DFT results

SevenNet-l3i5 (machine-learned potential) predicts that Hg₄ZnSeTe₄ (I4̄) has a second-order elastic constant C44 of 19.92 GPa, a Voigt-Reuss-Hill Poisson ratio ν_VRH of 0.339, a polycrystalline longitudinal elastic wave velocity vl of 2.784 km/s, a transverse wave speed cT in a polycrystalline solid of 1.374 km/s and a θD from the mean sound velocity of 141.7 K.
GGA-PBE predicts that ZnPb (Pm3̄m) has a second-order elastic constant C44 of 3.27 GPa, a Voigt-Reuss-Hill Poisson ratio ν_VRH of 0.459, a polycrystalline longitudinal elastic wave velocity vl of 2.270 km/s, a transverse wave speed cT in a polycrystalline solid of 0.624 km/s and a θD from the mean sound velocity of 72.90 K.
SevenNet-l3i5+D3(BJ) (machine-learned potential) predicts that Cd2AsCl (R3m) (remark: doubtful: the cell is unstable against strain in DFT) has a second-order elastic constant C44 of 3.94 GPa and a Voigt-Reuss-Hill Poisson ratio ν_VRH of 0.394.
PET-OMat-S (machine-learned potential) gives Co₃SeSn₂S (R3m) a second-order elastic constant C44 of 58.20 GPa.
MACE-MPA-0 (machine-learned potential) predicts that ThIrZn (P6̄2m) has a second-order elastic constant C44 of 44.34 GPa, a Voigt-Reuss-Hill Poisson ratio ν_VRH of 0.351, a polycrystalline longitudinal elastic wave velocity vl of 3.587 km/s, a transverse wave speed cT in a polycrystalline solid of 1.718 km/s and a θD from the mean sound velocity of 210.2 K.
MACE-MPA-0 (machine-learned potential) gives PbSiGe₂ (P4̄m2) a second-order elastic constant C44 of 21.24 GPa, a Voigt-Reuss-Hill Poisson ratio ν_VRH of 0.331, a polycrystalline longitudinal elastic wave velocity vl of 3.352 km/s, a transverse wave speed cT in a polycrystalline solid of 1.687 km/s and a θD from the mean sound velocity of 189.4 K.
rigid-ion Morse (force field) predicts that akimotoite (MgSiO3) (R-3) has a second-order elastic constant C44 of 64.19 GPa, a Voigt-Reuss-Hill Poisson ratio ν_VRH of 0.322, a polycrystalline longitudinal elastic wave velocity vl of 9.002 km/s, a transverse wave speed cT in a polycrystalline solid of 4.617 km/s and a θD from the mean sound velocity of 733.3 K. When it is measured, the C44 is 106 GPa (ilmenite structure, 298 K), the Poisson's ratio is 0.24 (akimotoite), the longitudinal speed of sound is 10.1 km/s (akimotoite), the transverse speed of sound is 5.89 km/s (akimotoite) and the Debye temperature is 943 K (ilmenite, from elastic constants, from room-temperature mean sound velocity).
MACE-MPA-0 (machine-learned potential) predicts that ordered AlP₀.₆As₀.₄ (R3m) has a second-order elastic constant C44 of 35.42 GPa.
PET-MAD-S 1.6 (machine-learned potential) predicts that Ga2AlP2As (P3m1) has a second-order elastic constant C44 of 40.32 GPa.
PET-MAD-S 1.6 (machine-learned potential) gives RbCu₄Te₃ (P4/mmm) a second-order elastic constant C44 of 8.27 GPa, a Voigt-Reuss-Hill Poisson ratio ν_VRH of 0.390, a polycrystalline longitudinal elastic wave velocity vl of 2.832 km/s, a transverse wave speed cT in a polycrystalline solid of 1.202 km/s and a θD from the mean sound velocity of 140.6 K.
SevenNet-l3i5 (machine-learned potential) predicts that ScGa₂AlO₆ (R3) (lattice fixed to that of ScIn₂AlO₆) has a second-order elastic constant C44 of 51.81 GPa, a Voigt-Reuss-Hill Poisson ratio ν_VRH of 0.361, a polycrystalline longitudinal elastic wave velocity vl of 6.044 km/s, a transverse wave speed cT in a polycrystalline solid of 2.817 km/s and a θD from the mean sound velocity of 416.2 K.
SevenNet-l3i5 (machine-learned potential) gives YInN₂ (I4₁/amd) a second-order elastic constant C44 of 87.78 GPa, a Voigt-Reuss-Hill Poisson ratio ν_VRH of 0.266, a polycrystalline longitudinal elastic wave velocity vl of 6.035 km/s, a transverse wave speed cT in a polycrystalline solid of 3.407 km/s and a θD from the mean sound velocity of 468.0 K.
GGA-PBEsol predicts that Mo (molybdenum) has a second-order elastic constant C44 of 105.5 GPa. Experimentally, it has a C44 of 110 GPa (bcc).
MACE-MPA-0+D3(BJ) (machine-learned potential) predicts that ZrSiTe (zirconium silicon telluride) (P4/nmm) has a second-order elastic constant C44 of 81.11 GPa, a Voigt-Reuss-Hill Poisson ratio ν_VRH of 0.211, a polycrystalline longitudinal elastic wave velocity vl of 5.567 km/s, a transverse wave speed cT in a polycrystalline solid of 3.369 km/s and a θD from the mean sound velocity of 406.0 K.
PET-OMat-S (machine-learned potential) gives MoP (molybdenum monophosphide) (I4₁md) (lattice fixed to that of TaP) a second-order elastic constant C44 of 88.20 GPa, a Voigt-Reuss-Hill Poisson ratio ν_VRH of 0.236, a polycrystalline longitudinal elastic wave velocity vl of 6.185 km/s, a transverse wave speed cT in a polycrystalline solid of 3.635 km/s and a θD from the mean sound velocity of 476.7 K. Experiment gives unstrained MoP (hexagonal WC-type, P-6m2) a Debye temperature of 573 K (single crystal, calorimetric, specific heat).
MEAM (force field) gives FePd (iron palladium) (R3̄m) a second-order elastic constant C44 of 30.83 GPa.